{"formula": "K3TaO8", "sg": "I-42m", "case": "-1.6% biaxial strain in the (001) plane", "xc": "r2SCAN", "calculated smallest direct gap [eV]": 3.933}
{"formula": "LiF (lithium fluoride)", "xc": "GW (G0W0 from LDA)", "calculated smallest direct gap [eV]": 13.57, "experimental value": "band gap = 14.4 eV"}
{"formula": "Mo₃WS₄Se₄", "sg": "Cm", "case": "uniaxial [001] strain of +3%", "xc": "PBE+D3(BJ)", "calculated smallest direct gap [eV]": 1.296}
{"formula": "Sn₂PbSrO₆", "sg": "P4/mmm", "xc": "PBE", "calculated smallest direct gap [eV]": 1.871}
{"formula": "Si2N2O", "sg": "Cmc21", "xc": "r2SCANh", "calculated smallest direct gap [eV]": 6.360}
{"formula": "defect chalcopyrite Al₂CdTe₄", "sg": "I-4", "case": "+2% uniaxial deformation along [100], cell otherwise fixed", "xc": "GLLB-SC", "calculated smallest direct gap [eV]": 2.623}
{"formula": "h-boron nitride", "xc": "PBEsol", "calculated smallest direct gap [eV]": 3.491, "experimental value": "BN (hexagonal (layered), P63/mmc): smallest direct gap = 6.42 eV (film, 300 K, photocurrent excitation spectroscopy)"}
{"formula": "VNb₂TaO₁₀", "sg": "Pm", "case": "+2% uniaxial deformation along [010], cell otherwise fixed", "xc": "PBEsol+U", "calculated smallest direct gap [eV]": 1.807}